DFT results

compound	symmetry	case	method	remark	result	experiment
zinc-blende InSb	F-43m	+2.4% uniaxial strain along [001], other dimensions held	PBE0	doubtful: the run may have ended in a false, metastable or unconverged electronic or spin state	calculated lowest direct band-gap energy E_dir 0.337 eV	unstrained InSb (cubic, F-43m): band gap = 0.18 eV (300 K)
triclinic InAgCl3Br	#1	-	r2SCAN	-	calculated lowest direct band-gap energy E_dir 2.881 eV	-
chalcopyrite SnMgP2	-	uniaxial strain ∥ [110]: +3.6%, transverse dimensions constant	PBEsol	-	calculated lowest direct band-gap energy E_dir 1.048 eV	-
monoclinic sodium copper silver chloride Na2CuAg3Cl6	#5	(100)-plane biaxial strain: -2.4%	SCAN+rVV10	-	calculated lowest direct band-gap energy E_dir 1.272 eV	-
monoclinic InSeS	#14	-	r2SCAN	-	calculated lowest direct band-gap energy E_dir 1.926 eV	-
rhombohedral SrZrO3 (strontium zirconium trioxide)	#161	-	PBEsol	-	calculated lowest direct band-gap energy E_dir 3.806 eV	-
tetragonal Sn4S2SeTe	#99	-	r²SCAN0	doubtful	calculated lowest direct band-gap energy E_dir 0.938 eV	-
tetragonal lanthanum lithium sulfide La5LiS8	#82	-	PBEsol	-	calculated lowest direct band-gap energy E_dir 1.780 eV	-
GaAlB2N4	Pm	-	r2SCAN	-	calculated lowest direct band-gap energy E_dir 4.540 eV	-
monoclinic gallium aluminum sulfide GaAlS3	#9	+1.5% uniaxial deformation along [001]	HSE06	-	calculated lowest direct band-gap energy E_dir 3.323 eV	-
orthorhombic WO2Cl2 (tungstyl chloride)	#63	-	HSEsol	-	calculated lowest direct band-gap energy E_dir 3.495 eV	WO2Cl2 (Cc): band gap = 2.8 eV (UV-vis diffuse reflectance)
trigonal ordered Sn0.25Si0.75	#156	-2% uniaxial deformation along [0001]	r²SCANh	doubtful	calculated lowest direct band-gap energy E_dir 0.675 eV	-
tetragonal HgNaPS4	#82	-	DD-RSH-CAM	-	calculated lowest direct band-gap energy E_dir 4.521 eV	-
tetragonal magnesium scandium tin nitride MgSc2SnN4	#121	-	HSE06	-	calculated lowest direct band-gap energy E_dir 3.697 eV	-
tetragonal TiSi3C4	#115	-	N12-SX	-	calculated lowest direct band-gap energy E_dir 2.113 eV	-
rhombohedral Sr2AsCl	#166	+3% biaxial strain parallel to (0001), zero out-of-plane strain	HSE06	-	calculated lowest direct band-gap energy E_dir 2.018 eV	-
trigonal yttrium scandium indium nitride YSc3In2N6	#156	(10-10)-plane biaxial strain: +3%	HSE06	-	calculated lowest direct band-gap energy E_dir 1.926 eV; elastic strain energy 27.23 meV atom⁻¹; average in-plane normal stress (+ tensile, − compressive) 11.23 GPa	-
tetragonal In5AuS4Se4	#111	at the lattice parameters of AgIn5S4Se4	HSE06	-	calculated lowest direct band-gap energy E_dir 1.083 eV	-
tetragonal BiAgOSe	#129	(110)-plane biaxial strain: +3%	PBEsol	-	calculated lowest direct band-gap energy E_dir 0.398 eV	-
Sr3Sc2Cu2O5S2	I4/mmm	on the lattice of Sr3Sc2Cu2O5Se2	HSE06	-	calculated lowest direct band-gap energy E_dir 2.723 eV	unstrained Sr3Sc2Cu2O5S2 (I4/mmm): band gap = 3.1 eV
Zn2Hg2SeTe3	P3m1	-0.8% biaxial strain in the (10-10) plane	HSE06	-	calculated lowest direct band-gap energy E_dir 0.378 eV; elastic strain energy 1.110 meV atom⁻¹; average in-plane normal stress (+ tensile, − compressive) -0.694 GPa	-
monoclinic Ga2Cu2Se3S	#5	-	PBEsol	-	calculated lowest direct band-gap energy E_dir 0.299 eV	CuGaS0.5Se1.5 (alloy, I-42d): band gap = 1.87 eV (experimental value quoted from Samanta)
rhombohedral scandium indium sulfide ScInS2	#160	(0001)-plane biaxial strain: -3.6%	r²SCAN+rVV10	-	calculated lowest direct band-gap energy E_dir 1.503 eV	-
C40 chromium disilicide	#180	(0001)-plane biaxial strain: -1.5%	HSE06	-	calculated lowest direct band-gap energy E_dir 1.706 eV	unstrained CrSi2 (P6222): smallest direct gap = 0.67 eV (optical absorption)